Calculated properties

Bi₄O₇ [P-1, triclinic] / r2SCAN / volume 16 Å³/atom [experiment: volume = 15.47 Å³/atom (diffraction)]
CuFeOF₃ [C2/m, monoclinic] / r²SCAN+U / volume 11 Å³/atom
Ta₉H₇ [Imm2, orthorhombic] / r2SCAN / volume 11 Å³/atom
KNaBi₂O₄ [C2, monoclinic] / r2SCAN / volume 18 Å³/atom
NH4N5S4O [C2/m] / r²SCAN+D4 / volume 12 Å³/atom
PtIrO₄ [Cmmm, orthorhombic] / r2SCAN / volume 11 Å³/atom
NaV₄O₁₀ [P2₁/c, monoclinic] / r²SCAN+U / volume 11 Å³/atom
VRhPt [Cmmm] / r2SCAN / volume 14 Å³/atom
BaTe3 [P63/mmc] / PBE / volume 34 Å³/atom
pentavanadium octasulfide [C2/m, monoclinic] / r2SCAN / volume 17 Å³/atom
Ca3Th3Sb2Se6 [R3] / r²SCAN+rVV10 / volume 26 Å³/atom
K₃TaS₄ [P-43m, cubic] / r²SCAN+rVV10 / volume 58 Å³/atom [experiment: K3TaS4 (Pnma): volume = 29.71 Å³/atom (293 K, diffraction)]
cubic double perovskite Sr₂MnWO₆ / r²SCAN+U / volume 13 Å³/atom [experiment: Sr2MnWO6 (P21/c): volume = 12.92 Å³/atom (diffraction)]
Tl₂SeCl₂F₄ [I4/mmm, tetragonal] / r²SCAN+rVV10 / volume 24 Å³/atom
RaAl₂Se₄ [C2, monoclinic] / HSEsol / volume 33 Å³/atom
Ca₃BN₃ [Cmcm, orthorhombic] / r2SCAN / volume 13 Å³/atom [experiment: Ca3BN3 (P4/mmm): volume = 14.78 Å³/atom (diffraction)]
DyCrB₄ [Pbam, orthorhombic] / PBEsol / volume 10 Å³/atom
NiFeF6 [P21/c] / r2SCAN / volume 12 Å³/atom
Rb₃LaF₆ [P2₁/c, monoclinic] / r2SCAN / volume 22 Å³/atom
MnPdAu [I4mm, tetragonal] / r2SCAN / volume 16 Å³/atom
beryllium titanate [Fddd, orthorhombic] / r2SCAN / volume 9 Å³/atom
ordered Hg₀.₈Cd₀.₂O [C2, monoclinic] / HSE06+D3 / volume 15 Å³/atom
monoclinic Cu2GeS3 [Cc] / r²SCANh / volume 18 Å³/atom
LiAgB₂O₄ [P1, triclinic] / r²SCAN+rVV10 / volume 10 Å³/atom